First-principles data

Crystal	Symmetry	System	experiment	Theory	Remark	Result
In<sub>3</sub>Ga<sub>3</sub>Sb<sub>2</sub>P<sub>4</sub>	Cm	-	-	PET-MAD-S 1.6 (machine-learned potential)	-	E<sub>f</sub> -0.3 eV per atom
intermetallic SrZnPd<sub>4</sub>	Cmmm	-	-	vdW-DF2	doubtful: the cell and its end members may not have kept one structure	ΔE<sub>mix</sub> vs. P6/mmm SrZn<sub>5</sub> and P6/mmm SrPd<sub>5</sub> -205.0 meV/atom
zinc cadmium oxide ZnCdO<sub>2</sub>	P4/mmm	-	-	MACE-MPA-0 (machine-learned potential)	-	lowest zone-center optical phonon frequency (negative if imaginary) -99.31 cm⁻¹
nickel orthosilicate spinel	-	-	Ni2SiO4 (Pnma): ordered moment 2.03 μB (for Ni, 2 K, neutron powder diffraction)	AM05	-	maximum atom-resolved spin moment 1.540 μB
Mg3HgTe4	P-43m	at 4 GPa	-	r²SCAN	-	a 6.304 angstrom; density 5.196 g/cm³; mean NN distance 2.721 angstrom; shortest center-to-vertex distance in the Mg coordination polyhedron 2.712 angstrom; largest Mg–ligand distance in the first coordination shell 2.712 angstrom; volume change -8.290 %
LaPdTe	P-6m2	-	-	rev-vdW-DF2	-	bulk elastic modulus 80 GPa
intermetallic AgAl<sub>3</sub>	P2/c	-	-	HISS	doubtful: the k-mesh, or the interpolation on it, may be too coarse	average DOS within approximately ±0.2 eV of the Fermi level 0.331 states/eV per atom
Zr2VFe3	R-3m	-	-	LDA	doubtful: it relaxed to a cell whose proportions differ from the given one's by over 8%	E<sub>f</sub> -0.4 eV per atom
zirconium tungsten carbide Zr<sub>2</sub>W<sub>2</sub>C<sub>3</sub>	R-3m	-	-	PET-OMat-S (machine-learned potential)	-	mean atomic volume 13 Å^3/atom
antifluorite magnesium silicide	-	-	highest zone-centre phonon 267 cm⁻¹ (at 300 K)	r²SCAN	without LO-TO splitting	highest phonon wavenumber at q = 0 (without LO–TO splitting) 284 cm⁻¹
As2S2Se	R-3m	-	-	rVV10	doubtful	m<sub>h</sub>* (harmonic average over directions) 0.438 m_e
intermetallic Hg<sub>2</sub>Ag<sub>3</sub>	C2/m	-	-	SOGGA	-	calculated energy band gap 0.0 eV
Cu<sub>3</sub>AgBr<sub>4</sub>Cl<sub>4</sub>	C2/m	-	-	HSE06+D3(BJ)	-	net magnetic moment μ 0.2 μB/atom
Zr₃SSeTe₄	P3m1	-2% biaxial strain in the (0001) plane	-	rVV10	without LO-TO splitting	highest phonon wavenumber at q = 0 (without LO–TO splitting) 280 cm⁻¹
intermetallic Hf<sub>2</sub>ZrAl	P4/mmm	-	-	PBEsol	-	bulk elastic modulus 113 GPa
intermetallic Ir<sub>2</sub>CuZn<sub>4</sub>	Cmmm	cell parameters taken from Ir<sub>2</sub>AuZn<sub>4</sub>	-	r²SCAN	-	calculated energy band gap 0.0 eV
tantalum vanadium indium carbide TaV<sub>3</sub>In<sub>2</sub>C<sub>2</sub>	P3m1	-	-	HSE06	-	average DOS within approximately ±0.2 eV of the Fermi level 0.508 states/eV per atom
CrFe4	I4/mmm	-	-	PBEsol+DMFT	-	largest lasting magnetic moment of any d shell in the paramagnetic regime 1.916 μB; largest unscreened (instantaneous) d-shell local moment 2.429 μB
AgGa<sub>3</sub>P<sub>2</sub>Se<sub>2</sub>	P-4m2	-	-	PET-OMAD-S (machine-learned potential)	without LO-TO splitting	highest phonon wavenumber at q = 0 (without LO–TO splitting) 356 cm⁻¹
Ta<sub>2</sub>Zr<sub>2</sub>CN	P3m1	-	-	HSE06	-	mean atomic volume 15 Å^3/atom
Mg<sub>3</sub>SSe<sub>2</sub>	Immm	-	-	PET-OMat-S (machine-learned potential)	-	Tr(κ<sub>L</sub>)/3 at 300 K 5.005 W/m-K; κ<sub>l</sub>,avg (300 K, no isotope scattering) 5.080 W/m-K
Ba2Mn3As2O2	I-4m2	-	-	SOGGA	-	net magnetic moment μ 0.5 μB/atom
Nb2W3	R-3m	-	-	r²SCAN	-	lowest zone-center optical phonon frequency (negative if imaginary) 160.2 cm⁻¹
Ta2NbRu	P4/mmm	-	-	HSE06	-	calculated energy band gap 0.0 eV